Calculations on anti-rutile dititanium nitride (+0.75% uniaxial deformation along [110]) with hybrid DFT (HSE06) yield a volume of 12.1 Å³ per atom. When unstrained Ti2N (P42/mnm) is measured, the volume is 12.37 Å³/atom (diffraction).